Calculations on AgAl3 (P-6m2, no. 187) with DFT (LDA) yield a volume of 15.9 Å^3/atom.
With PET-OMAD-S (machine-learned potential), we obtain for YRu2Ge2 (I4/mmm, no. 139) (remark: without LO-TO splitting) a top zone-centre optical mode of 293 1/cm.
With DFT (PBEsol), we obtain for NaAg3Cl4 (Pm-3m) a bulk modulus B of 49 GPa.
Calculations on WVC2 (P-4m2, no. 115) with DFT (PBE) yield a formation enthalpy of 0.24 eV per atom.
With DFT (PBEsol), we obtain for L12 TiPd3 (Pm-3m, no. 221) (uniaxially strained by -1.6% along [001]) a room-temperature resistivity of 11.5 micro-ohm cm.
Calculations on CaMg2As2 (P-3m1, no. 164) (under an applied pressure of 4 GPa) with DFT (PBEsol) yield a calculated bandgap energy of 1.04 eV.
With DFT (PBEsol), we obtain for B1 scandium arsenide (under an applied pressure of 8 GPa) a room-temperature resistivity of 10.9 micro-ohm cm. In experiments on ScAs (Fm-3m) at ambient pressure, the resistivity is 219 μΩ cm (powder, 300 K, four-lead).
Calculations on BeZn2S3 (P3m1, no. 156) (biaxial ε_∥ = +2%, (10-10) plane) with GLLB-SC yield a calculated bandgap energy of 4.24 eV.